| formula | symmetry | case | theory | remark | result | lab value |
|---|---|---|---|---|---|---|
| tetragonal ZrAuGe2 | P4/mmm, No. 123 | - | PET-OMAD-S (machine-learned potential) | - | lowest optical phonon at the zone centre (negative if imaginary) 69.83 cm⁻¹ | - |
| trigonal Ti2S3Se | P-3m1, No. 164 | - | rVV10 | - | volume 20.3 Å³/atom | - |
| cubic K2NaIrH6 | Fm-3m, No. 225 | - | PET-MAD-S 1.6 (machine-learned potential) | - | shear modulus (Hill average) 19.61 GPa; Young's modulus (Hill average) 48.83 GPa; elastic constant C11 50.72 GPa; elastic constant C12 22.55 GPa; elastic constant C44 24.47 GPa; Poisson's ratio (Hill average) 0.245 | - |
| tetragonal MgHg4STe4 | I-4m2, No. 119 | at 1.5 GPa | r2SCAN meta-GGA | - | volume 32.0 Å³/atom | - |
| orthorhombic CuGeO3 | Pmma, No. 51 | -0.5% uniaxial strain along [010] | CHGNet 0.3.0+D3(BJ) (machine-learned potential) | not the ground state; without LO-TO splitting | highest zone-center phonon 685 cm-1 | unstrained CuGeO3 (Pmma): highest zone-centre phonon 879 cm⁻¹ (Raman scattering) |
| rhombohedral Ge3InGaTe6 | R3m, No. 160 | on the lattice of Ge3BiGaTe6 | r2SCAN+SOC | - | density of states within about 0.4 eV of the Fermi level 0.261 states/eV per atom | - |
| trigonal In4NAs3 | P3m1, No. 156 | on the lattice of In4NP3 | r2SCAN meta-GGA | - | mean distance to the nearest neighbour 2.404 Å; mean distance from the As site to its 4 nearest neighbours 2.531 Å | - |
| tetragonal Zr2Ir | I4/mcm, No. 140 | - | AM05 | - | volume 19.6 Å³/atom | - |
| tetragonal KNaLi2Se2 | P4mm, No. 99 | - | SevenNet-l3i5 (machine-learned potential) | - | lowest optical phonon at the zone centre (negative if imaginary) 81.88 cm⁻¹ | - |
| PbCl3 | Fm-3m | - | r2SCAN meta-GGA | - | formation energy -0.93 eV/atom | - |
| tetragonal AgAu5In2 | I4/mmm, No. 139 | - | SevenNet-0 (machine-learned potential) | - | highest zone-centre vibration of the computed cell 123.4 cm⁻¹ | - |
| orthorhombic TaB | Cmcm, No. 63 | - | BEEF-vdW | - | density of states within about 0.2 eV of the Fermi level 0.217 states/eV per atom; mean Fermi velocity 6.385 10⁵ m/s; Drude plasma energy (mean over directions) 4.998 eV; resistivity times mean free path, ρλ (mean over directions) 14.31 10⁻¹⁶ Ω m² | - |
| trigonal Ga4AsSb3 | P3m1, No. 156 | on the lattice of In4AsSb3 | DFT (PBEsol) | - | lowest optical phonon at the zone centre (negative if imaginary) 38.09 cm⁻¹ | - |
| trigonal PtAl5 | P-3m1, No. 164 | on the lattice of NiAl5 | PET-OMat-S (machine-learned potential) | - | lowest optical phonon at the zone centre (negative if imaginary) 66.62 cm⁻¹ | - |
| Na2Ga2OSe3 | C2 | -1% uniaxial strain along [010] | DFT (PBEsol) | - | theoretical smallest direct gap 1.906 eV | - |
| In3Al2As2Bi3 | Imm2 | - | DFT-LDA | - | volume 30.5 Å³/atom | - |